[HSE06 hybrid DFT] V2SiO4 (Pnma, orthorhombic): calculated direct band gap = 3.13 eV
[r2SCAN meta-GGA] SrSnS2 (R-3m, rhombohedral): calculated direct band gap = 1.60 eV, calculated SOC-corrected band gap = 1.56 eV
[r2SCAN+rVV10] Ag3ScSb2S6 (P-31c, trigonal): calculated direct band gap = 1.25 eV
[r2SCAN+rVV10] Li2Mg2Hg3Al2S9 (P1, triclinic): calculated direct band gap = 2.33 eV
[r2SCAN+U+rVV10] CuMoO4-III: calculated direct band gap = 1.94 eV
[r2SCAN meta-GGA] Tl2HfO3 (Pnma, orthorhombic): calculated direct band gap = 2.18 eV
[HSE06 hybrid DFT] Y20Hf9N32 (Cm, monoclinic): calculated direct band gap = 1.32 eV, density = 7.36 g/cm^3, ΔE vs. competing phases = 39 meV per atom
[r2SCAN meta-GGA] ScInF4 (Cmcm, orthorhombic): calculated direct band gap = 3.67 eV
[HSE06+D3] LiAl2SbTe2 (I-4m2, tetragonal): calculated direct band gap = 2.05 eV, calculated SOC-corrected band gap = 1.79 eV, density = 4.33 g/cm^3, ΔE vs. competing phases = 16 meV per atom
[HSE06 hybrid DFT] Sm3Au3Sb4 (I-43d, cubic) (remark: 4f levels left out): calculated direct band gap = 1.09 eV
[HSE06 hybrid DFT] Ra2PO2N2H (P2_12_12_1, orthorhombic): calculated direct band gap = 4.42 eV
[HSE06 hybrid DFT] Bi4TeSe5 (P-3m1): calculated direct band gap = 0.92 eV
[r2SCAN+rVV10] KMg2BiTe (Pnma): calculated direct band gap = 1.18 eV, calculated SOC-corrected band gap = 0.92 eV
[HSE06 hybrid DFT] ScOI (Pmmn): calculated direct band gap = 3.35 eV, calculated SOC-corrected band gap = 3.10 eV
[HSE06 hybrid DFT] Be3TaN3 (P-6m2, hexagonal): calculated direct band gap = 2.57 eV, calculated SOC-corrected band gap = 2.01 eV
[HSE06 hybrid DFT] Ca2GdTaO6 (P21/c): calculated direct band gap = 5.48 eV
[HSE06 hybrid DFT] Sm3NiAlO7 (P6_3, hexagonal) (remark: 4f levels left out): calculated direct band gap = 4.97 eV
[HSE06+D3] Ba(PF6)2 (P-421m): calculated direct band gap = 10.35 eV, density = 3.24 g/cm^3
[HSEsol] (NH4)3NaSn4F12 (P1): calculated direct band gap = 4.71 eV, calculated SOC-corrected band gap = 4.69 eV, density = 3.37 g/cm^3, ΔE vs. competing phases = 17 meV per atom
[r2SCAN meta-GGA] Mg2Zn7Sn2TeO16 (C222_1, orthorhombic): calculated direct band gap = 2.03 eV, calculated SOC-corrected band gap = 2.03 eV
[HSEsol] ZnNiF6 (R-3, rhombohedral): calculated direct band gap = 3.91 eV, density = 4.48 g/cm^3, ΔE vs. competing phases = -38 meV per atom
[r2SCANh] zinc-blende BN: calculated direct band gap = 10.50 eV, density = 3.53 g/cm^3, ΔE vs. competing phases = 51 meV per atom; vs lab value: density = 3.45 g/cm³ (cubic (borazon), single crystal); BN (hexagonal (h-BN), P63/mmc): smallest direct gap = 6.4 eV (film, 300 K, photocurrent spectroscopy)
[HSE06 hybrid DFT] GaNbO4 (C2/m, monoclinic): calculated direct band gap = 5.53 eV, calculated SOC-corrected band gap = 5.22 eV, density = 5.07 g/cm^3, ΔE vs. competing phases = -14 meV per atom
[HSE06 hybrid DFT] B25C6N25 (Cm, monoclinic): calculated direct band gap = 2.77 eV, density = 1.88 g/cm^3, ΔE vs. competing phases = 38 meV per atom
[HSE06 hybrid DFT] Mg2HfO4 (P4_122, tetragonal): calculated direct band gap = 6.59 eV
[HSE06 hybrid DFT] RbAc4Sb3S2 (R3m, rhombohedral): calculated direct band gap = 1.04 eV, calculated SOC-corrected band gap = 0.35 eV
[HSE06 hybrid DFT] V2Mo2O11 (R-3m, rhombohedral): calculated direct band gap = 1.76 eV, calculated SOC-corrected band gap = 1.74 eV
[HSE06 hybrid DFT] Ti11SnO24 (P-31m, trigonal): calculated direct band gap = 3.57 eV
[r2SCAN meta-GGA] O1-CoO2: calculated direct band gap = 0.30 eV
[HSE06 hybrid DFT] BaLaCuS3 (Pnma, orthorhombic): calculated direct band gap = 1.92 eV, calculated SOC-corrected band gap = 1.92 eV
[HSE06 hybrid DFT] Ga2SiS2 (R3m, rhombohedral): calculated direct band gap = 1.77 eV, calculated SOC-corrected band gap = 1.70 eV
[HSE06 hybrid DFT] PbTiO4 (I4_1md, tetragonal): calculated direct band gap = 2.69 eV, calculated SOC-corrected band gap = 2.71 eV, density = 7.37 g/cm^3, ΔE vs. competing phases = 91 meV per atom